Formula  Symmetry  System  Method  Remark  Result  lab value
orthorhombic SnSiO<sub>4</sub>  Cmmm, #65  -  HSE06  -  calculated smallest direct gap 3.663 eV  -
orthorhombic In<sub>2</sub>PBr  Ima2, #46  -  GGA-PBEsol  -  length of lattice vector a 6.691 Å; b-axis length 7.837 Å; cell length c 8.106 Å; mass per unit volume 5.321 g/cm^3; mean distance to the closest neighbouring atom 2.780 Å  -
delta-Al<sub>3</sub>Pd<sub>2</sub>  P-3m1, #164  -  GGA-PBEsol  -  DOS within ~0.2 eV of E<sub>F</sub> 0.233 states/eV per atom; unscreened plasma energy averaged over polarisation directions 5.854 eV; Drude ħω_p (ab-plane component) 6.236 eV; intraband plasma frequency ω<sub>p</sub> (E ∥ c) 5.004 eV; bulk resistivity × MFP, directional mean 14.04 10⁻¹⁶ Ω m²; (ρλ)_ab 12.51 10⁻¹⁶ Ω m²  -
monoclinic BiBr  C2/m, #12  -  r²SCAN+D3(BJ)  -  mean distance d<sub>avg</sub> of the 2 nearest atoms from the Br site 2.919 Å  -
MgGeO3  Cm  -  HSE06  -  calculated electronic band gap 1.6 eV  MgGeO3 (Pbca): optical gap = 5.68 eV (polycrystal, 295 K, diffuse reflectance)
laffittite (HgAgAsS<sub>3</sub>)  -  -0.8% equibiaxial strain in (010)  HSE06@PBE  -  calculated electronic band gap 2.1 eV  unstrained HgAgAsS3 (Cc): optical gap = 1.9 eV (at an unstated temperature)
tetragonal Pd<sub>2</sub>BaPSb  P4mm, #99  -1% equibiaxial strain in (001)  GGA-PBE  -  DOS within ~0.2 eV of E<sub>F</sub> 0.423 states/eV per atom; elastic strain energy 1.840 meV per atom; mean in-plane normal stress in the tension-positive convention -1.131 GPa  -
Sc2ZnAl  P4/mmm  -  PW91  -  DOS within ~0.2 eV of E<sub>F</sub> 0.636 states/eV per atom; ⟨v<sub>F</sub>⟩ 3.183 10⁵ m/s  -
trigonal Cr<sub>2</sub>LiK<sub>3</sub>O<sub>8</sub>  P-3m1, #164  -  GGA-PBE  doubtful  hole eff. mass (directional harmonic avg.) 3.661 m_e  -
TiV2NbO8  Cmm2  +3% shear strain between [001] and [100]  GGA-PBE  -  DOS within ~0.4 eV of E<sub>F</sub> 0.372 states/eV per atom; spin polarization ratio near the Fermi energy 93.41 %; largest on-site spin moment 1.416 Bohr magnetons; elastic strain energy 3.084 meV per atom; shear stress 3.029 GPa  -
cubic Co<sub>2</sub>Ta  Fd-3m, #227  -  GGA-PBEsol  -  volume per atom 12 Å³ per atom  volume = 12.59 Å³/atom (diffraction)
SiO2  I-4  +0.75% biaxial strain in the (110) plane  GGA-PBE  -  volume per atom 17 Å³ per atom  unstrained SiO2 (P3121): volume = 12.58 Å³/atom (diffraction)
rhombohedral KCsClI  R3m, #160  -  GGA-PBE  -  single-crystal elastic constant C33 17.55 GPa; single-crystal elastic constant C44 8.17 GPa; Poisson's ratio (Hill) 0.285; longitudinal sound velocity v<sub>l</sub> (polycrystalline) 2.453 km s⁻¹; polycrystalline transverse sound velocity 1.345 km s⁻¹; Debye temperature Θ<sub>D</sub> from the average sound velocity 125.4 K  -
monoclinic Se<sub>2</sub>S  C2, #5  -3% biaxial strain in (001), no Poisson relaxation  PBE+D3(BJ)  -  elastic strain energy 5.778 meV per atom; mean in-plane normal stress in the tension-positive convention -1.346 GPa  -
monoclinic ReSnS<sub>4</sub>  P2/m, #10  -  r²SCAN+rVV10  -  ΔH<sub>f</sub> -0.4 eV atom⁻¹  -
tetragonal TiSnPb<sub>2</sub>O<sub>6</sub>  P4/mmm, #123  under 2 GPa  GGA-PBEsol  doubtful  m<sub>e</sub>* 0.70 m_e  -